HSE06, with the vacuum from r²SCAN+rVV10 predicts that the (001) surface of KPbOF (space group P4/nmm) has a HSE06-calculated ionization energy (IE) of 5.17 eV and an electron affinity (EA) from the HSE06 hybrid functional of 1.23 eV.
HSE06, with the vacuum from r²SCAN+rVV10 predicts that Nb2O3Br4(100) (space group No. 5) has a HSE06-calculated ionization energy (IE) of 7.83 eV and a HSE06 electron affinity of the most stable surface of 4.96 eV.
HSE06, with the vacuum from r²SCAN+rVV10 gives Pb2TeI2(0001) (space group No. 164) a HSE06-calculated ionization energy (IE) of 6.14 eV and an electron affinity (EA) from the HSE06 hybrid functional of 4.14 eV.
HSE06, with the vacuum from r²SCAN+rVV10 predicts that GaCuSiSe4(100) (space group No. 82) has a HSE06-calculated ionization energy (IE) of 6.58 eV and a HSE06 electron affinity of the most stable surface of 3.89 eV.
HSE06, with the vacuum from r²SCAN+rVV10 gives Tl3IBr2(110) (space group No. 123) a HSE06-calculated ionization energy (IE) of 5.86 eV and a HSE06 electron affinity of the most stable surface of 3.43 eV.
HSE06, with the vacuum from r²SCAN+rVV10 gives BiNaTeO6(0001) (space group No. 149) a HSE06-calculated ionization energy (IE) of 7.83 eV and a HSE06 electron affinity of the most stable surface of 4.89 eV.
HSE06, with the vacuum from r²SCAN+rVV10 gives ZnTe(110) a HSE06-calculated ionization energy (IE) of 5.63 eV and an electron affinity (EA) from the HSE06 hybrid functional of 3.31 eV. As measured, it has an ionisation energy of 5.76 eV ((110) face). As measured, ZnTe (F-43m) has an electron affinity of 3.5 eV (approximate value).
HSE06, with the vacuum from r²SCAN+rVV10 predicts that half-Heusler RhHfSb(110) has a HSE06-calculated ionization energy (IE) of 4.32 eV and an electron affinity (EA) from the HSE06 hybrid functional of 2.83 eV.